tetragonal ordered TiIn<sub>0.8</sub>Ga<sub>0.2</sub> (space group P4/mmm) by DFT-r2SCAN -> magnetic moment per atom 0.00 μB/atom
rock-salt ScS (space group Fm-3m) by DFT-r2SCAN -> magnetic moment per atom 0.00 μB/atom
cubic Gd<sub>2</sub>CdSe<sub>4</sub> (space group Fd-3m) by DFT-r2SCAN -> magnetic moment per atom 0.00 μB/atom
Al2SiTe (space group Pna21) by DFT-r2SCAN -> magnetic moment per atom 0.00 μB/atom
CuRhTe4 (space group P2/m) by r2SCAN0 -> magnetic moment per atom 0.00 μB/atom
tetragonal Li<sub>2</sub>Ca<sub>2</sub>Ta<sub>3</sub>O<sub>10</sub> (space group I4/mmm) by DFT-r2SCAN -> magnetic moment per atom 0.00 μB/atom
rhombohedral LuMg<sub>2</sub>Cr<sub>3</sub>S<sub>8</sub> (space group R-3m) by DFT-r2SCAN -> magnetic moment per atom 0.00 μB/atom
monoclinic Ta<sub>2</sub>BeSi (space group P2<sub>1</sub>/m) by DFT-r2SCAN -> magnetic moment per atom 0.00 μB/atom
orthorhombic ordered K<sub>0.75</sub>Li<sub>0.25</sub>Pb (space group Cmcm) by DFT-r2SCAN -> magnetic moment per atom 0.00 μB/atom
Zr8Co2N (space group C2/m) by DFT-r2SCAN -> magnetic moment per atom 0.00 μB/atom
cubic Pb<sub>3</sub>SiTe<sub>4</sub> (space group Pm-3m) by r2SCAN+rVV10 -> magnetic moment per atom 0.00 μB/atom
tetragonal MnFe<sub>3</sub> (space group P4/mmm) by DFT-r2SCAN -> magnetic moment per atom 0.00 μB/atom
hexagonal Hf<sub>5</sub>Ge<sub>3</sub> (space group P6<sub>3</sub>/mcm) by DFT-r2SCAN -> magnetic moment per atom 0.00 μB/atom
CaNbO4 (space group P21/c) by HSEsol -> magnetic moment per atom 0.00 μB/atom
orthorhombic Li<sub>2</sub>CuO<sub>2</sub> (space group Immm) by r2SCAN+U -> magnetic moment per atom 0.00 μB/atom; vs measured: saturation moment per atom 0.198 μB (single crystal, in a saturating field, 1.45 K, pulsed-field magnetization to 60 T)
Y2Se3 (space group Fddd) by r2SCAN+rVV10 -> magnetic moment per atom 0.00 μB/atom
orthorhombic NaMgF<sub>3</sub> (space group Cmcm) by DFT-r2SCAN -> magnetic moment per atom 0.00 μB/atom
orthorhombic ScWO<sub>4</sub> (space group Cmmm) by r2SCAN+U -> magnetic moment per atom 0.00 μB/atom
rhombohedral ScGa(BO<sub>3</sub>)<sub>2</sub> (space group R-3) by DFT-r2SCAN -> magnetic moment per atom 0.00 μB/atom
hexagonal BaGa(BO<sub>3</sub>)F<sub>2</sub> (space group P6<sub>3</sub>/m) by DFT-r2SCAN -> magnetic moment per atom 0.00 μB/atom
trigonal Mg<sub>2</sub>VO<sub>3</sub> (space group P-3m1) by r2SCAN+U+rVV10 -> magnetic moment per atom 0.00 μB/atom
monoclinic Hf<sub>3</sub>ZrN (space group C2/m) by DFT-r2SCAN -> magnetic moment per atom 0.00 μB/atom
NaCl-type YBi by r2SCAN+rVV10 -> magnetic moment per atom 0.00 μB/atom
tetragonal Li<sub>2</sub>MgGeTe<sub>4</sub> (space group I-4) by DFT-r2SCAN -> magnetic moment per atom 0.00 μB/atom